PBE0 gives C40 CrSi₂ a calculated least direct gap of 2.33 eV. When it is measured, the smallest direct gap is 0.67 eV (optical absorption).

optB86b-vdW predicts that CsDyZnTe₃ (Cmcm, orthorhombic) (remark: 4f levels left out) has a calculated least direct gap of 1.30 eV. Measurements on it find a band gap of 2.12 eV (approximate value).

r2SCAN+rVV10, corrected for spin-orbit coupling gives Cd₄As₂I₃ (Pa-3, cubic) a calculated least direct gap of 1.81 eV.

HSE06 with spin-orbit coupling predicts that Cs₂ZnGe₃S₈ (P2₁/c, monoclinic) (on the r2SCAN+rVV10 structure) (remark: it relaxed far from the starting structure) has a calculated least direct gap of 3.27 eV.

HSE06 predicts that orthorhombic YF₃ has a calculated least direct gap of 10.06 eV.

G₀W₀@HSE06 predicts that spinel Sn3N4 (Fd-3m) (on the r2SCAN structure) has a calculated least direct gap of 1.88 eV. Measurements on Sn3N4 (Fd-3m) find a band gap of 1.55 eV (γ, spinel).

LAK gives CsYHgSe3 (Cmcm) (on the r2SCAN+rVV10 structure) a calculated least direct gap of 2.11 eV. Experiment gives it a band gap of 2.54 eV (orthorhombic, single crystal, (001) face, measured on (001) crystal face).

HSE06+D3 predicts that CaI2 (P-3m1) has a calculated least direct gap of 5.24 eV.

HSE06+D3 predicts that Ba₂TiO₄ (P2₁/c, monoclinic) has a calculated least direct gap of 6.01 eV.

HSE06 gives AlH3 (R-3c) a calculated least direct gap of 3.64 eV. In the lab, it shows an optical gap of 3.72 eV (powder, UV-vis diffuse reflectance absorption edge).

GLLB-SC predicts that iseite (Mn₂Mo₃O₈) (on the r2SCAN+U structure) has a calculated least direct gap of 2.57 eV.

r2SCANh predicts that Pb₃BiV₃O₁₂ (Cc, monoclinic) has a calculated least direct gap of 3.74 eV.

HSE06 gives Pb₅S₂I₆ (C2/m, monoclinic) a calculated least direct gap of 2.56 eV. As measured, it has a band gap of 1.73 eV (diffuse reflectance).

DD-RSH-CAM with spin-orbit coupling gives monoclinic SrCrO₄ (on the r2SCAN structure) a calculated least direct gap of 6.25 eV.

r2SCAN+D4 predicts that Na2Ti3O7 (P21/m) has a calculated least direct gap of 3.60 eV. Experimentally, it has an optical gap of 3.7 eV (pristine, undoped, UV-vis diffuse reflectance).

HISS predicts that Ba6SbB3S12 (P21/c) (on the r2SCAN+rVV10 structure) has a calculated least direct gap of 3.73 eV.

r2SCAN0 gives NaCl-type RbI a calculated least direct gap of 5.84 eV. In the lab, it shows a band gap of 6.1 eV (rocksalt).

PBEsol gives orthorhombic Ru₂Si₃ a calculated least direct gap of 0.54 eV. As measured, Ru2Si3 (Pbcn) has a band gap of 0.7 eV (orthorhombic, resistivity vs temperature).

r2SCAN, corrected for spin-orbit coupling gives orthorhombic Al₂W₃O₁₂ a calculated least direct gap of 5.02 eV.

r2SCAN-L gives rock-salt CaTe a calculated least direct gap of 2.92 eV.

DD-r2SCANH with spin-orbit coupling predicts that Ag₅SbS₄ (Cmc2₁, orthorhombic) (on the r2SCAN structure) has a calculated least direct gap of 1.67 eV. As measured, it has a band gap of 1.62 eV (stephanite, powder, diffuse reflectance spectroscopy).

PBE0 gives Mn3O4 (I41/amd) a calculated least direct gap of 3.72 eV.

HSE06, corrected for spin-orbit coupling predicts that half-Heusler TiNiSn has a calculated least direct gap of 1.48 eV.

HSE06 gives lawsonite (CaAl₂Si₂O₇(OH)₂·H₂O) (Cmcm, orthorhombic) a calculated least direct gap of 7.19 eV.